Simulation summary

Formula  Symmetry  Case  Method  Result  experimental value
Hf$_2$CSi  #166  -  PBE  length of lattice vector a 3.296 Å; c 19.93 Å; ρ$_{calc}$ 10.55 g cm⁻³; average nearest-neighbor distance 2.414 Å; shortest Si–X distance (X in the first shell) 2.802 Å; distance from silicon to the furthest atom in its first coordination sphere 2.802 Å  -
VTiSiGe  #25  -  PBEsol  length of lattice vector a 2.848 Å; cell length b 8.131 Å; c 4.947 Å; ρ$_{calc}$ 5.784 g cm⁻³; average nearest-neighbor distance 2.581 Å  -
TaNb3N4  Pmm2  -3% biaxial strain in the (001) plane  PBE  length of lattice vector a 2.890 Å; cell length b 5.413 Å; c 5.264 Å; ρ$_{calc}$ 10.40 g cm⁻³; average nearest-neighbor distance 2.172 Å; shortest Nb–X distance (X in the first shell) 2.170 Å  -
NiCa$_2$F$_6$  #64  -  PBE+U  length of lattice vector a 16.10 Å; cell length b 5.440 Å; c 5.432 Å  -
In$_4$NPAs$_2$  #111  -  PBEsol  length of lattice vector a 5.743 Å; c 5.766 Å; ρ$_{calc}$ 5.712 g cm⁻³; average nearest-neighbor distance 2.370 Å; shortest P–X distance (X in the first shell) 2.549 Å; distance from phosphorus to the furthest atom in its first coordination sphere 2.549 Å  -
HfCo$_2$Si$_2$  #139  -  PBEsol  length of lattice vector a 3.689 Å; c 9.523 Å; ρ$_{calc}$ 9.032 g cm⁻³; average nearest-neighbor distance 2.342 Å  -
EuNi2Cu3Cd  Pnma  -  PBE+U  length of lattice vector a 8.399 Å; cell length b 5.053 Å; c 10.47 Å  -
HfSmSi  #139  -  PBE  length of lattice vector a 4.213 Å; c 16.15 Å; ρ$_{calc}$ 8.274 g cm⁻³; average nearest-neighbor distance 2.939 Å; shortest Si–X distance (X in the first shell) 2.838 Å; distance from silicon to the furthest atom in its first coordination sphere 3.279 Å  -
WCo3PtNi3  P-4m2  -  r2SCAN  length of lattice vector a 3.651 Å; c 7.121 Å; ρ$_{calc}$ 12.80 g cm⁻³; average nearest-neighbor distance 2.537 Å; shortest W–X distance (X in the first shell) 2.523 Å; distance from tungsten to the furthest atom in its first coordination sphere 2.581 Å  -
CuAg$_2$Co  #10  (010) plane strained biaxially by -1.6%  PBEsol  length of lattice vector a 4.605 Å; cell length b 2.700 Å; c 4.692 Å; ρ$_{calc}$ 10.25 g cm⁻³; average nearest-neighbor distance 2.662 Å; shortest Co–X distance (X in the first shell) 2.662 Å  -
ordered CdSe$_{0.5}$Te$_{0.5}$  #160  (0001) plane strained biaxially by +2%  PBE  length of lattice vector a 4.624 Å; c 21.86 Å; ρ$_{calc}$ 5.311 g cm⁻³; average nearest-neighbor distance 2.747 Å; shortest Te–X distance (X in the first shell) 2.848 Å; distance from tellurium to the furthest atom in its first coordination sphere 2.864 Å  -
paraelectric NbLiO$_3$  -  under an applied pressure of 9 GPa  PBEsol  length of lattice vector a 5.096 Å; c 13.41 Å; ρ$_{calc}$ 4.886 g cm⁻³; average nearest-neighbor distance 1.904 Å; shortest Li–X distance (X in the first shell) 1.890 Å; distance from lithium to the furthest atom in its first coordination sphere 1.890 Å  NbLiO3 (R-3c) at ambient pressure: a = 5.138, c = 13.499 Å (diffraction); NbLiO3 (R3c) at ambient pressure: density = 4.7 g/cm³ (single crystal, Li-deficient)
YSc$_3$B$_2$N$_6$  #8  -  PBEsol  length of lattice vector a 12.18 Å; cell length b 3.634 Å; c 8.032 Å; ρ$_{calc}$ 3.154 g cm⁻³; average nearest-neighbor distance 1.686 Å; β (conventional cell) 102.6 °  -
PtMg$_2$Li  #225  (111) plane strained biaxially by +1%  PBE  length of lattice vector a 6.458 Å; ρ$_{calc}$ 6.181 g cm⁻³; average nearest-neighbor distance 2.770 Å; shortest Li–X distance (X in the first shell) 2.771 Å; distance from lithium to the furthest atom in its first coordination sphere 2.805 Å; out-of-plane strain normal to (111) -0.414 %  -
TiNb$_2$ZrSi$_4$  #25  under an applied pressure of 10 GPa  PBE  length of lattice vector a 3.595 Å; cell length b 7.535 Å; c 4.474 Å; ρ$_{calc}$ 5.990 g cm⁻³; average nearest-neighbor distance 2.596 Å; shortest Si–X distance (X in the first shell) 2.576 Å  -
Ti$_4$NbZr$_3$Si$_8$  #25  (010) plane strained biaxially by +0.8%  PBE  length of lattice vector a 3.769 Å; cell length b 7.581 Å; c 9.082 Å; ρ$_{calc}$ 5.010 g cm⁻³; average nearest-neighbor distance 2.645 Å; shortest Ti–X distance (X in the first shell) 2.592 Å  -
TiHfZrSr$_3$O$_9$  #38  under an applied pressure of 10 GPa  LDA  length of lattice vector a 3.941 Å; cell length b 5.574 Å; c 16.82 Å; ρ$_{calc}$ 6.510 g cm⁻³; average nearest-neighbor distance 2.072 Å; shortest Zr–X distance (X in the first shell) 1.987 Å  -
Y2HfSiO7  Cm  +0.5% uniaxial strain along [001]  LDA  length of lattice vector a 6.738 Å; cell length b 9.043 Å; c 5.148 Å; ρ$_{calc}$ 5.347 g cm⁻³; average nearest-neighbor distance 1.841 Å; shortest Si–X distance (X in the first shell) 1.630 Å  -
Ga2AlPAs2  P3m1  -2.4% uniaxial strain along [0001]  PBE  length of lattice vector a 4.023 Å; c 9.565 Å; ρ$_{calc}$ 4.301 g cm⁻³; average nearest-neighbor distance 2.416 Å; shortest As–X distance (X in the first shell) 2.450 Å; distance from arsenic to the furthest atom in its first coordination sphere 2.458 Å  -
SnGe$_2$Si$_3$N$_8$  #6  under uniaxial strain of -2% in the [001] direction  PBE  length of lattice vector a 7.937 Å; cell length b 3.073 Å; c 7.908 Å; ρ$_{calc}$ 4.509 g cm⁻³; average nearest-neighbor distance 1.781 Å; shortest Ge–X distance (X in the first shell) 1.820 Å  -
SnGeSi2O8  C2  -  PBEsol  length of lattice vector a 7.105 Å; cell length b 7.095 Å; c 7.241 Å; ρ$_{calc}$ 3.417 g cm⁻³; average nearest-neighbor distance 1.677 Å; β (conventional cell) 90.09 °  -
Al$_2$GaInO$_6$  #8  (010) plane strained biaxially by +3%  PBEsol  length of lattice vector a 12.71 Å; cell length b 3.027 Å; c 6.033 Å; ρ$_{calc}$ 4.910 g cm⁻³; average nearest-neighbor distance 1.873 Å; shortest Ga–X distance (X in the first shell) 1.836 Å  -
Ag$_3$NaO$_2$  #166  under an applied pressure of 7.5 GPa  PBEsol  length of lattice vector a 6.153 Å; c 8.830 Å; ρ$_{calc}$ 6.513 g cm⁻³; average nearest-neighbor distance 2.000 Å; average Na-site bond length (2 nearest neighbors) 2.041 Å  -
Al$_4$Ga$_3$P$_7$  #160  R3m site ordering, fraction of unlike pairs = 43%  r2SCAN  length of lattice vector a 3.867 Å; c 66.28 Å; ρ$_{calc}$ 3.099 g cm⁻³; average nearest-neighbor distance 2.367 Å  -